{"formula": "Y2FeC2", "sg": "#12", "case": "neutral Y vacancy (5-fold site), 30-atom supercell, referenced to the pure elements", "xc": "PET-OMat-S (machine-learned potential)", "formation energy [eV]": 4.10}
{"formula": "Y8FeGa2", "sg": "C2/m", "case": "(110) surface, 9.5 Å film", "xc": "DFT-HSE06", "remark": "doubtful: it includes the strain energy of another functional's geometry", "surface energy [J/m2]": 1.04}
{"formula": "In2Al5GaSe4S4", "sg": "#8", "xc": "HSE06+D3", "theoretical band gap [eV]": 1.82}
{"formula": "copper(II) chromite", "sg": "#227", "experimental value": "CuCr2O4 (Fddd): ordered moment = 2.61 μB (for Cr, 2 K, neutron powder diffraction)", "xc": "SOGGA", "density of states within about 0.4 eV of the Fermi level [states/eV per atom]": 0.561, "spin polarisation near the Fermi level [%]": 98.29, "largest spin moment on one atom [μB]": 2.591}
{"formula": "Fe3GeTe2", "sg": "P63/mmc", "case": "sheet, 2 layers", "xc": "r2SCAN+D3(BJ)", "net magnetic moment [μB/atom]": 1.17}
{"formula": "PtAu3", "sg": "#139", "xc": "DFT-r2SCAN", "density of states within about 0.2 eV of the Fermi level [states/eV per atom]": 0.232}
{"formula": "Ca3Cu2O5", "sg": "#71", "case": "neutral O self-interstitial, 50-atom supercell, referenced to the pure elements", "xc": "AM05", "remark": "doubtful: it includes the strain energy of another functional's geometry", "formation energy [eV]": 0.63}
{"formula": "indium monotelluride", "sg": "#166", "case": "2D sheet, layer number N = 1", "xc": "rVV10", "cleavage energy [J/m2]": 0.32}